Task: estimate the HSE06 result for Zn2Ge2P3Sb in C2 (-2.4% uniaxial strain along [010]).
Answer: a 12.46 angstrom, b 5.485 angstrom, cell length c 5.703 angstrom, theoretical density 4.671 g/cm³, mean NN distance 2.380 angstrom and minimum distance from Sb to its nearest neighbors 2.583 angstrom

Task: estimate the r2SCAN+rVV10 result for TaGaSeCl4 in No. 5 (-2% uniaxial strain along [100]).
Answer: a 10.76 angstrom, b 5.692 angstrom, cell length c 6.522 angstrom, theoretical density 4.298 g/cm³, mean NN distance 2.414 angstrom and minimum distance from Cl to its nearest neighbors 2.352 angstrom

Task: estimate the r2SCAN result for Li3PSe4 in No. 121.
Answer: a 5.927 angstrom, cell length c 10.49 angstrom, theoretical density 3.315 g/cm³ and mean NN distance 2.349 angstrom

Q: What does r2SCAN give for Zr2CoIr3In2 in No. 21 (+1% biaxial strain in the (010) plane)?
A: The a is 6.163 angstrom, the b is 7.087 angstrom, the cell length c is 6.166 angstrom, the theoretical density is 12.92 g/cm³, the mean NN distance is 2.798 angstrom and the minimum distance from Ir to its nearest neighbors is 2.787 angstrom.

Task: estimate the HSE06 result for CdZn3S3Te in No. 8 (+1.5% uniaxial strain along [100]).
Answer: a 15.28 angstrom, b 3.997 angstrom, cell length c 6.999 angstrom, theoretical density 4.694 g/cm³, mean NN distance 2.438 angstrom and minimum distance from Te to its nearest neighbors 2.576 angstrom

Q: What does PBEsol give for AgMnInS3 in No. 1 (+2% biaxial strain in the (001) plane)?
A: The a is 4.042 angstrom, the b is 5.772 angstrom, the cell length c is 6.828 angstrom, the theoretical density is 4.535 g/cm³, the mean NN distance is 2.396 angstrom and the minimum distance from S to its nearest neighbors is 2.334 angstrom.

Q: What does r2SCAN give for La4Mg3Ga in R-3m (+3% uniaxial strain along [1-100])?
A: The a is 5.645 angstrom, the cell length c is 27.12 angstrom, the theoretical density is 4.751 g/cm³, the mean NN distance is 3.310 angstrom, the minimum distance from Mg to its nearest neighbors is 3.313 angstrom and the longest Mg–neighbour distance in the first coordination sphere is 4.113 angstrom.

Q: What does r2SCAN give for SiO2 in Cc?
A: The a is 5.051 angstrom, the b is 8.608 angstrom, the cell length c is 8.280 angstrom, the theoretical density is 2.218 g/cm³, the mean NN distance is 1.608 angstrom and the interaxial angle β in the conventional cell is 91.97 °.
Measurements on it find a = 18.54, b = 4.99, c = 23.83 Å (X-ray diffraction, on the paper's own axes) and a density of 2.27 g/cm³ (low tridymite (monoclinic), 293 K).

Task: estimate the r2SCAN result for K4SiGeP4 in No. 23 (+1% uniaxial strain along [001]).
Answer: a 6.215 angstrom, b 6.844 angstrom, cell length c 13.15 angstrom, theoretical density 2.263 g/cm³, mean NN distance 2.713 angstrom and minimum distance from Ge to its nearest neighbors 2.348 angstrom

Task: estimate the r2SCAN result for Zr2ZnIn in No. 123.
Answer: a 3.087 angstrom, cell length c 8.439 angstrom, theoretical density 7.487 g/cm³, mean NN distance 2.950 angstrom and average distance from Zr to its 12 nearest neighbors 3.055 angstrom

Q: What does rVV10 give for CuC2N3 in Cmcm?
A: The a is 3.443 angstrom, the b is 5.881 angstrom, the cell length c is 15.91 angstrom, the theoretical density is 2.672 g/cm³ and the mean NN distance is 1.300 angstrom.
Measurements on it find a = 3.563, b = 6.111, c = 15.259 Å (293 K, powder X-ray diffraction, on the paper's own axes).

Q: What does r2SCAN give for CuZn2Al in No. 59?
A: The a is 4.150 angstrom, the b is 5.211 angstrom, the cell length c is 5.075 angstrom, the theoretical density is 6.696 g/cm³ and the mean NN distance is 2.578 angstrom.